First-principles data

orthorhombic dichromium nitride (Pbcn) was studied in DFT (r2SCAN), where its 3d-projected electron count per Cr site in the occupied bands equals 4.8, its occupied Cr 3d band center relative to the Fermi level equals -2.59 eV, its 2p-projected electron count per N site in the occupied bands equals 4.2 and its occupied N 2p band center relative to the Fermi level equals -6.25 eV.

HfNbCr (Imma) was studied in DFT (r2SCAN), where its density of states at the Fermi energy equals 0.84 per eV per atom.

Within hybrid DFT (HSE06), monoclinic TlV₅S₈ (Cm) is found to have a calculated band gap of 1.40 eV.

Within r²SCAN+U, tetragonal Cs₂UBr₅Cl (I4mm) is found to have an E_above_hull of 2 meV atom⁻¹ and a crystallographic density D_x of 4.48 g/cm^3.

C14H17NO2 (P21) was studied in r²SCAN+rVV10, where its 2p-projected electron count per C site in the occupied bands equals 2.8, its carbon 2p band centre (filled states only, valence band top at zero) equals -4.51 eV, its 1s-projected electron count per H site in the occupied bands equals 0.7, its hydrogen 1s band centre (filled states only, valence band top at zero) equals -5.09 eV, its 2p-projected electron count per O site in the occupied bands equals 4.7 and its oxygen 2p band centre (filled states only, valence band top at zero) equals -2.97 eV.

tetragonal Rb₂PoBr₂Cl₄ (I4/m) was studied in r²SCAN shifted to the HSE06 gap + spin-orbit coupling, where its ordinary index n_o at 589 nm (E ⊥ c) equals 2.09 and its n (E ∥ c, λ = 589 nm) equals 2.34.

Within DFT (r2SCAN), cubic ZrNi₄Pt (F4̄3m) is found to have a shortest Ni–Ni distance of 2.36 Å, a minimum nickel–platinum bond distance d_min of 2.79 Å and a minimum zirconium–nickel bond distance d_min of 2.79 Å.

cubic TlPt₃O₄ (Fm3̄m) was studied in DFT (r2SCAN), where its minimum platinum–oxygen bond distance d_min equals 2.02 Å, its minimum thallium–oxygen bond distance d_min equals 2.39 Å and its minimum thallium–platinum bond distance d_min equals 3.42 Å.

Within DFT (r2SCAN), tetragonal Zr₄Zn₃In (P4/mmm) is found to have an electric field gradient V_zz at In of -8.71 ×10²¹ V/m², an asymmetry parameter of the electric field gradient at In of 0.00, a magnitude of C_Q(In) of 163 MHz and a max. NQR freq. (In) of 27.1 MHz.

LaCoSn3 (I4mm) was studied in DFT (r2SCAN), where its bulk modulus K equals 79 GPa.

Zn3Cr4PaO12 (Im-3) was studied in r²SCAN+U, where its net magnetic moment μ equals 0.00 μB/atom.

Within DFT (r2SCAN), SrMgCu2 (R-3m) is found to have an elastic stiffness C11 of 83.5 GPa, an elastic stiffness C12 of 49.0 GPa, an elastic stiffness C13 of 18.7 GPa, an elastic stiffness C33 of 61.2 GPa, an elastic stiffness C44 of 14.1 GPa and an elastic stiffness C14 of -1.0 GPa.

AcRu2Si2 (I4/mmm) was studied in DFT (r2SCAN), where its λ at the reflectance dip equals 410 nm and its dip reflectance equals 35 %.

FeH2Cl2 (Cccm) was studied in r²SCAN+U+rVV10 shifted to the HSE06 gap, where its optical absorption edge at 1 μm⁻¹ (direct transitions only) equals 3.82 eV, its calculated excess of the optical onset over the energy gap equals 0.24 eV, its optical absorption edge at 10 μm⁻¹ (direct transitions only) equals 5.07 eV, its direct absorption coefficient at 589 nm equals 0.00 per μm and its ideal solar cell efficiency for a 0.5 μm thick absorber with direct absorption only equals 0.3 %.

Within DFT (r2SCAN), Ra2ThO4 (Pbam) is found to have a mean atoms-in-molecules (AIM) charge on Ra of 1.56 e, a mean atoms-in-molecules (AIM) charge on Th of 2.66 e and a mean atoms-in-molecules (AIM) charge on O of -1.45 e.

Within r²SCAN+rVV10, monoclinic Ba₅Sb₂O₂ (C2/m) is found to have an electric field gradient V_zz at Sb of 1.99 ×10²¹ V/m², an asymmetry parameter of the electric field gradient at Sb of 0.29, a magnitude of C_Q(Sb) of 26.1 MHz, a max. NQR freq. (Sb) of 7.71 MHz, an electric field gradient V_zz at O of 0.83 ×10²¹ V/m² and an asymmetry parameter of the electric field gradient at O of 0.62.

Within DFT (r2SCAN), Ag3TcBr2F6 (C2/m) is found to have a mean atoms-in-molecules (AIM) charge on Ag of 0.71 e, a mean atoms-in-molecules (AIM) charge on Tc of 2.53 e, a mean atoms-in-molecules (AIM) charge on Br of -0.36 e and a mean atoms-in-molecules (AIM) charge on F of -0.66 e.

Within hybrid DFT (HSE06), KCrAlH6 (P-6m2) is found to have a calculated band gap of 1.26 eV.

Within DFT (r2SCAN), monoclinic Sr₂DyRuO₆ (P2₁/c) (remark: 4f levels left out; 4f moments left out) is found to have a first-order pressure coefficient of the electronic gap of -4.7 meV/GPa, a calculated bandgap volume deformation potential α_V of 0.72 eV, a calculated derivative of the smallest direct gap with respect to ln V of 0.62 eV, a slope of ln(magnetic moment) vs. ln(volume) of 0.11 and a modulus of hydrostatic compression of 152 GPa.

orthorhombic Tl₂Ag₂F₇ (Cmmm) was studied in DFT (r2SCAN), where its enthalpy of formation equals -1.65 eV/atom.

tetragonal strontium chromate (I4₁/amd) was studied in hybrid DFT (HSE06), where its calculated lowest direct bandgap equals 3.86 eV and its calculated band gap with SOC equals 3.86 eV. In the lab, SrCrO4 (P21/c) shows a band gap of 2.44 eV (powder, UV-visible diffuse reflectance).

Within DFT (r2SCAN), monoclinic AmI₃O₉ (P2₁/c) is found to have a magnitude of the Am spin magnetic moment with spin-orbit coupling of 5.29 μ_B and a net spin magnetic moment including spin–orbit interaction of 5.83 μB per formula unit.

Within DFT (r2SCAN), monoclinic Na₂AcOsO₆ (P2₁/c) is found to have a μ_0M_s of 0.084 T and a spin polarization ratio at the Fermi level of 97 %.

Within DFT (r2SCAN), cubic TiCoIrIn (F4̄3m) is found to have a slope of ln(magnetic moment) vs. ln(volume) of 0.99 and a modulus of hydrostatic compression of 186 GPa.

orthorhombic Pd₃Au₄In (Immm) was studied in DFT (r2SCAN), where its interband ε_2 at 0.5 eV equals 59, its interband ε_2 at 0.75 eV equals 33, its interband ε_2 at 1 eV equals 26, its interband ε_2 at 1.25 eV equals 19, its interband ε_2 at 1.5 eV equals 16 and its interband ε_2 at 2 eV equals 16.

The 151Eu Mössbauer spectrum of orthorhombic EuAu₂In₄ (Pnma) was studied in DFT (r2SCAN), where its Eu isomer shift relative to EuF₃ equals -10.8 mm/s, its nuclear quadrupole coupling constant of europium equals 9.91 mm/s, its electric field gradient V_zz at Eu equals 7.89 ×10²¹ V/m² and its asymmetry parameter of the electric field gradient at Eu equals 0.52.

rhombohedral Rb₃(B₁₂H₁₂)At (R3̄m) was studied in r²SCAN + spin-orbit coupling, where its spin splitting of the valence band equals 0.00 meV, its linear-in-k valence-band spin-splitting parameter equals 0.00 eV Å, its conduction-electron spin splitting equals 0.00 meV and its CB spin-splitting coefficient α equals 0.00 eV Å.

Within DFT (r2SCAN), monoclinic Ru₂Ir₃ (C2/c) is found to have an atomic volume of 13.9 A^3/atom.

monoclinic Li₄BeI₆ (Cc) was studied in r²SCAN+rVV10, where its enthalpy of formation equals -1.16 eV/atom.

Within r²SCAN + spin-orbit coupling, monoclinic H₂SeBr₆ (C2/c) is found to have a spin splitting of the valence band of 0.00 meV, a linear-in-k valence-band spin-splitting parameter of 0.00 eV Å, a conduction-electron spin splitting of 0.00 meV and a CB spin-splitting coefficient α of 0.00 eV Å.

tetragonal Sc₂Pt₄GaSi₃ (P4̄m2) was studied in DFT (r2SCAN), where its enthalpy of formation equals -1.01 eV/atom.

BaUCuAs3 (Cmcm) was studied in r²SCAN+rVV10, where its minimum copper–arsenic bond distance d_min equals 2.42 Å, its minimum uranium–arsenic bond distance d_min equals 2.73 Å and its minimum barium–arsenic bond distance d_min equals 3.27 Å.